Computed values

Crystal; Space group; System; Method; Remark; Magnetic moment [μ_B/atom]; experiment
MnAl; Pm-3m; spins tetrahedral; HSE06; -; 0.0; -
As2CaCo2; I4/mmm; on the lattice of YCo2As2; PBEsol; -; 0.2; -
Co2ErZr; Fm-3m; -1.5% biaxial strain in the (110) plane; PBEsol; -; 0.9; -
MgO10P2V2; C2/m; -; PBEsol; -; 0.1; -
Fe2MnNi; P4/mmm; +1.6% biaxial strain in the (001) plane, other dimensions held; vdW-DF-cx; doubtful; 0.8; -
V5MnFe4; P4/mmm; +3% biaxial strain in the (001) plane; MGGAC; doubtful; 0.3; -
LaMnSbO6; P312; -; HISS; -; 0.3; -
Al2CoRh; Pm-3m; -; WC; -; 0.0; -
neptunium(III) chloride (NpCl3); P63/m; +1.5% uniaxial strain along [0001], other dimensions held; PBEsol; -; 1.0; -
Ge2MnSSe2; Imm2; -; PBEsol; -; 0.8; -
Fe3Sn2; R-3m; +3% biaxial strain in the (0001) plane; r2SCAN; -; 1.4; unstrained Fe3Sn2 (R-3m): net moment 1.18 μB/atom (roughly, at 5 K)
MnIrP; P-62m; -; PBEsol; -; 1.0; -